* Na3HF2 in Immm, +1.6% uniaxial strain along [001]: r²SCAN maximum distance from H to its first-shell neighbors 2.371 Å, strain averaged over the two transverse directions -0.341 %
* MgZnPbSnTe4 in P2/m: SevenNet-l3i5 (machine-learned potential) bulk modulus B0 42 GPa
* CsKAsH in P3m1: MACE-MPA-0 (machine-learned potential) c44 3.89 GPa, Poisson's ratio (Voigt–Reuss–Hill average) 0.314, longitudinal sound speed in the polycrystalline material 2.345 km/s, aggregate shear-wave velocity VS 1.220 km/s, elastic Debye temperature θD 124.0 K
* Nb₂TiMo in C2/m: PET-MAD-S 1.6 (machine-learned potential) modulus of rigidity (Hill average) 29.92 GPa, Hill-averaged Young's modulus 83.51 GPa, Poisson's ratio (Voigt–Reuss–Hill average) 0.396, longitudinal sound speed in the polycrystalline material 4.661 km/s, aggregate shear-wave velocity VS 1.936 km/s, elastic Debye temperature θD 252.9 K [experiment: Nb2TiMo (alloy, Im-3m): Debye temperature 322 K (calorimetric, T^3 term of low-temperature heat capacity)]
* YRh₂PtB in P4/mmm: OFR2 computed electronic band gap 0.00 eV
* LiBaBO₃ in C2/m: r²SCAN mean Li-site bond distance (CN = 6) 2.307 Å
* ZrTiAg in P4/nmm: r²SCAN mean atomic volume 19.1 Å³ per atom
* chalcopyrite CdGeP2 in I-42d, -0.5% biaxial strain in the (001) plane: PBE0 (remark: without LO-TO splitting) highest optical phonon frequency at Γ 398 cm-1
* Pt₄Se₇S in P3m1: rev-vdW-DF2 mean atomic volume 21.1 Å³ per atom
* SrPbS₂O₈ in P-3m1, lattice fixed to that of SrCaS₂O₈: HSE computed minimum direct band gap 5.856 eV
* LuRbO2 in R-3m: GGA-PBEsol formation energy -2.51 eV per atom
* RhNiAl₂ in Fm-3m: BEEF-vdW (remark: without LO-TO splitting) highest optical phonon frequency at Γ 320 cm-1
* Sr2PtPd3 in R-3m: HSE c33 162.2 GPa, c44 34.91 GPa, Poisson's ratio (Voigt–Reuss–Hill average) 0.320, longitudinal sound speed in the polycrystalline material 3.900 km/s, aggregate shear-wave velocity VS 2.005 km/s, elastic Debye temperature θD 245.2 K
* HgInSbSe in R3m: GGA-PBEsol computed electronic band gap 0.00 eV
* BaCuZnGa₂ in I-4m2: PET-MAD-S 1.6 (machine-learned potential) bulk modulus B0 52 GPa
* NaCdPO4 in I-4, +1.5% biaxial strain in the (100) plane: DD-RSH-CAM computed minimum direct band gap 8.320 eV
* ZnMn₄S₂Te₃ in R3m: PET-OMat-S (machine-learned potential) bulk modulus B0 37 GPa
* Na₂LiAs₉ in C2/m: sX-LDA computed electronic band gap 0.00 eV
* BaB₂PbO₆ in R-3, (10-10) plane strained biaxially by +1%: DD-r²SCANH computed minimum direct band gap 5.375 eV
* MgYAu₂ in P4/mmm: SCAN mean atomic volume 19.7 Å³ per atom
* LaScP in I4/mmm: vdW-DF-cx mean atomic volume 23.0 Å³ per atom
* RuAgGaAl in F-43m: MACE-MPA-0 (machine-learned potential) formation energy -0.19 eV per atom
* zinc-blende BeS in F-43m, +2% uniaxial strain along [001], other dimensions held: GGA-PBEsol computed minimum direct band gap 5.454 eV
* Ru₂AlP in P4/mmm: rev-vdW-DF2 computed electronic band gap 0.00 eV